1. kyawthuite (BiSbO4): HSE06 with spin-orbit coupling density-of-states mass of the n side's electrons 1.28 mₑ, calculated excess of its least direct gap over that gap 0.17 eV
2. (10-11)-oriented ordered ZnSe0.8S0.2 surface (space group #156): r2SCAN+rVV10 surface energy 0.6 J/m²
3. GaTiOF5 (space group P1): r2SCAN, Reuss's bound at 300 K Reuss bulk modulus at 300 K by r2SCAN 21.2 GPa
4. Pb2O(SeO4) (space group C2/m): a photodiode's simulation (drift-diffusion, with HSE06's gap and AMSET on r2SCAN's bands) (remark: for evenly absorbed light, since the calculation absorbs none) photodiode bandwidth 2.29 GHz, saturation current density 2735.9 A/cm²
5. Sc2UO6 (space group #162): r2SCAN density 6.26 g/cm³, energy above competing phases 64 meV/atom, cohesive energy 6.95 eV/atom
6. CuZnGaTe3 (space group Cm), temperature: 300, grain: 20: HSE06 lattice thermal conductivity along c at 300 K by the Boltzmann equation in HSE06 8.23 W/(m K)
7. In2Se5 (space group #15): HSE06+D3 net magnetic moment 0.0 μB per atom
8. BeGaAlTe4 (space group I-4): DD-RSH-CAM with spin-orbit coupling calculated band gap 1.7 eV
9. Rb2Se2O5 (space group #20): HSE06+D3 formation energy -1.3 eV per atom
10. ilmenite-type MnSnO3 (space group #148), temperature: 300, mass of: Sn, mass: 47.9: Boltzmann equation in r2SCAN, with Sn's mass set to 47.9 (remark: without scattering by spins) lattice thermal conductivity along b at 300 K by the Boltzmann equation in r2SCAN, with one element's mass changed 8.69 W/(m K), lattice thermal conductivity along c at 300 K by the Boltzmann equation in r2SCAN, with one element's mass changed 6.17 W/(m K)
11. Ta3Mo (space group #71): r2SCAN with the coupling to phonons Sommerfeld coefficient γ in r2SCAN 12.80 mJ/(mol K²)
12. NdPt3B (space group #99): PBEsol phonon-limited resistivity at 300 K along the best direction 8.11 μΩ cm, ratio of the highest to the lowest resistivity by direction 1.10, phonon-limited resistivity at 77 K by Ziman's formula 1.50 μΩ cm, rise of the phonon-limited resistivity with temperature at 300 K 0.379 % per K, Drude lifetime of the electrons at 300 K 40.1 fs, plasma energy in PBEsol 3.76 eV
13. In2MoO6 (space group #136): DD-RSH-CAM with spin-orbit coupling calculated excess of the least direct gap over the band gap by DD-RSH-CAM 0.00 eV
14. CeRu2Si2 (space group I4/mmm): r2SCAN+rVV10 volume 17 Å³ per atom [expt.: volume 17.15 Å³/atom (diffraction)]
15. CdSiP2 (space group I-42d): a model fitted to full electron-phonon transport (PBEsol, on bands fitted to HSE06's, with spin-orbit coupling) peak power factor with holes 11 μW/(cm K²)
16. SrAu2O4 (space group #88): r2SCAN, of the electrons alone, at long wavelengths refractive index 2.417, birefringence 0.349
17. CaI2 (space group P-3m1): r2SCAN+rVV10 lattice thermal conductivity in its best direction at 300 K by the Boltzmann equation in r2SCAN 3.04 W/(m K)
18. Sr2SiSe2S2 (space group Ama2): TASK calculated excess of the least direct gap over the band gap in TASK 0.00 eV
19. Li2VF6 (space group #136): r2SCAN+U formation energy -3.1 eV per atom
20. Ta2Ni3Se8 (space group #55): strained cells' levels (r2SCAN, without spin-orbit coupling) holes' deformation potential 1.3 eV
21. Sr2SbH (space group P4/mmm): r2SCAN+rVV10 density 4.15 g/cm³, energy above competing phases 102 meV/atom, cohesive energy 3.25 eV/atom
22. TiPdSi (space group #62): r2SCAN mean absorption of a small sphere in water from 400 to 700 nm 15.0 μm² per μm³
23. K2PtAs (space group Cmcm): r2SCAN net magnetic moment 0.1 μB per atom
24. HgCd5O6 (space group #12): HSE06 calculated least direct gap 0.33 eV